First-principles data

When CrAl (space group #129) is calculated with r²SCAN, the lattice constant a is 2.974 Å, the lattice constant c is 5.818 Å, the density is 5.098 g/cm³ and the mean distance to the nearest neighbour is 2.492 Å. We ran GGA-PBEsol on NbSi₇C₈ (space group #156) and found that its reflectance at 589 nm is 29.50 %, its refractive index at 589 nm is 3.347, its extinction coefficient at 589 nm is 0.305, its refractive index at 193 nm is 3.609 and its extinction coefficient at 193 nm is 1.896. When Pt₄NiCu₃ (space group #123) is calculated with GGA-PBEsol, the density of states within about 0.2 eV of the Fermi level is 0.958 states/eV per atom, the spin polarisation near the Fermi level is -25.48 % and the largest spin moment on one atom is 0.776 μB. We ran r²SCAN on CeMnCuGe₂ (space group #119) (remark: doubtful: the cell isn't fully relaxed) and found that its calculated band gap is 0.00 eV. When Ti₆AgSe₈ (space group #148) is calculated with HSE, the density of states within about 0.4 eV of the Fermi level is 0.454 states/eV per atom. When Zr₃TiN (space group #221) is calculated with GGA-PBEsol, the density of states within about 0.2 eV of the Fermi level is 0.980 states/eV per atom. When MnPt3Ni12 (space group P4/mmm) is calculated with HSE, the density of states within about 0.4 eV of the Fermi level is 0.405 states/eV per atom, the spin polarisation near the Fermi level is -52.72 % and the largest spin moment on one atom is 3.914 μB. When In3GaSe3S (space group R3m) is calculated with PBE0, the calculated band gap is 1.83 eV. We ran r²SCAN on Co2Pt5Ge3Si5 (space group R3m) and found that its volume is 16.1 Å³ per atom. Experiment gives CrSb2 (Pnnm) a volume of 22.59 Å³/atom (diffraction). When chromium diantimonide (space group #34) is calculated with PET-OMat-S (machine-learned potential), the volume is 23.7 Å³ per atom. When La₂Pd₆In (space group #164) is calculated with HSE (remark: doubtful), the density of states within about 0.2 eV of the Fermi level is 0.276 states/eV per atom. We ran PBEsol+D3(BJ)-ATM on UMo6S8 (space group R-3) (+3% biaxial strain in the (10-10) plane) and found that its magnetic moment is 0.13 μB per atom. We ran LDA on C₂₄H₁₆N₂ (space group #14) (remark: doubtful) and found that its electron effective mass is 3.65 electron masses. When Sc₄PtAg₃ (space group #123) is calculated with rev-vdW-DF2, the density of states within about 0.2 eV of the Fermi level is 0.823 states/eV per atom. We ran r²SCAN on Na2BaMnP2O8 (space group P-3m1) (remark: doubtful) and found that its hole mass (harmonic mean over directions) is 3.489 m_e. When Nb5WMo4 (space group P4/mmm) is calculated with PET-OMat-S (machine-learned potential), the elastic constant C44 is 39.93 GPa, the Poisson's ratio (Hill average) is 0.380, the longitudinal speed of sound in a polycrystal is 5.352 km/s, the transverse speed of sound in a polycrystal is 2.357 km/s and the elastic Debye temperature is 308.3 K. We ran GGA-PBEsol on Rh₃ReAs₄ (space group #6) (ε_biax = -1% in the (001) plane) and found that its density of states within about 0.2 eV of the Fermi level is 0.518 states/eV per atom, its energy relative to the unstrained cell is 2.506 meV/atom and its mean in-plane stress, positive in tension is -2.728 GPa. We ran MS2 on Mn₂Ga₃ (space group #164) (ε_biax = -2.4% in the (0001) plane) and found that its density of states within about 0.2 eV of the Fermi level is 0.644 states/eV per atom, its spin polarisation near the Fermi level is 27.47 % and its largest spin moment on one atom is 1.789 μB. When BaLaFeNbO₆ (space group #82) is calculated with GGA-PBEsol, the calculated band gap is 0.00 eV. We ran MACE-MPA-0 (machine-learned potential) on SrInB₂O₆ (space group #148) and found that its elastic constant C44 is 27.29 GPa, its Poisson's ratio (Hill average) is 0.354, its longitudinal speed of sound in a polycrystal is 5.570 km/s, its transverse speed of sound in a polycrystal is 2.646 km/s and its elastic Debye temperature is 376.4 K. When Sc5SeS4 (space group Immm) is calculated with HSE, the volume is 18.0 Å³ per atom. When LiFeI₄ (space group #10) (ferromagnetic (001) planes stacked antiferromagnetically) is calculated with r2SCAN+rVV10 (remark: doubtful: a label or description may not fit the structure that was computed), the largest spin moment on one atom is 3.782 μB and the energy relative to the ferromagnetic start is -18.67 meV per Fe atom. We ran LDA+SOC on BaFeNiP2 (space group F222) and found that its density of states within about 0.4 eV of the Fermi level is 0.741 states/eV per atom, its largest spin moment on one atom is 0.856 μB and its largest orbital moment on one atom, in size is 0.001 μB. When ZrNbCAs (space group #164) is calculated with r²SCAN, the density of states within about 0.4 eV of the Fermi level is 0.346 states/eV per atom.